Calculated properties

Formula & Space group & Case & Functional & Remark & Electron work function [eV] & observed \\
\hline
RuCuAl4 & R-3m & (11-20) surface, 8.2 Å film & r2SCAN & - & 4.47 & - \\
cobalt disilicide & - & (111)-oriented film, thickness t ≈ 12 Å & PW91 & - & 4.96 & - \\
orthorhombic Pt2GeSi & #26 & (010)-oriented surface, slab thickness = 12.0 Å & rev-vdW-DF2 & - & 4.87 & - \\
HfSeTe & P3m1 & sheet, 4 layers & PBE+D3(BJ) & doubtful & 4.84 & - \\
AlB2-type NbB2 & P6/mmm & (11-20) surface, 10.8 Å film & LDA & - & 5.08 & NbB2 (P6/mmm): work function = 4.03 eV (extrapolated to 0 K from linear high-temperature dependence) \\
monoclinic Al4Co3 & #8 & (010)-oriented surface, slab thickness = 4.1 Å & LDA & - & 4.20 & - \\
rock-salt yttrium antimonide & - & (001)-oriented surface, slab thickness = 15.5 Å & revPBE & - & 4.00 & - \\
monoclinic Zr2SiGe & #11 & (010)-oriented surface, slab thickness = 5.8 Å & LDA & - & 3.72 & - \\
W5Mo & Cmmm & (010) surface, 6.8 Å film & PBE & - & 4.85 & - \\
InBP2 & P3m1 & (11-20) surface, 5.5 Å film & PBE & - & 4.94 & - \\
NbW4 & I4/mmm & (110) surface, 9.0 Å film & PBEsol & - & 4.77 & - \\
alpha-scandium & - & (10-10)-oriented surface, slab thickness = 14.4 Å & r²SCAN+rVV10 & - & 3.71 & Sc (hcp, P63/mmc): work function = 3.5 eV \\
PtCoSi2 & - & (010)-oriented film, thickness ≈ 12 Å, indices referred to the ordered cell, Pd substituted for the outermost Pt & r2SCAN & - & 4.34 & - \\
CaF2-type nickel disilicide & - & (111)-oriented surface, slab thickness = 6.2 Å & vdW-DF-cx & - & 4.56 & NiSi2 (Fm-3m): work function = 5.03 eV \\
orthorhombic WCoP & #62 & (010)-oriented surface, slab thickness = 5.6 Å & PBE & - & 4.85 & - \\
Mo2W & - & (010)-oriented film, parent-cubic {110} orientation, thickness of about 9 Å, with replacement of the outermost molybdenum by ruthenium & PBEsol & - & 4.92 & - \\
L12 Fe3Al & #221 & (111)-oriented surface, slab thickness = 10.4 Å & PBE & - & 4.80 & - \\
tetragonal Fe2SSe & #99 & atomically thin sheet, 2L & LDA & doubtful & 5.06 & - \\
rhombohedral carbon & #166 & atomically thin sheet, 2L & LDA & doubtful & 4.49 & C (P63/mmc): work function = 4.8 eV (film, 7 layers, Kelvin probe force microscopy in ultra-high vacuum) \\
tetragonal iridium oxide & #136 & (001)-oriented surface, slab thickness = 7.9 Å & LDA & - & 5.05 & - \\
B20 cobalt monosilicide & #198 & (001)-oriented surface, slab thickness = 11.0 Å & SCAN & - & 4.55 & CoSi (P213): work function = 4.87 eV (polycrystal) \\
FeRu & - & (110)-oriented film, ~8 Å thick, outermost Ru replaced by Os & LDA & - & 4.84 & - \\
orthorhombic TiHf3N2 & #38 & (010)-oriented surface, slab thickness = 15.0 Å & PBEsol & - & 3.64 & - \\
Ni3Cu & - & (111)-oriented film, thickness t ≈ 8 Å & r2SCAN & doubtful & 4.99 & - \\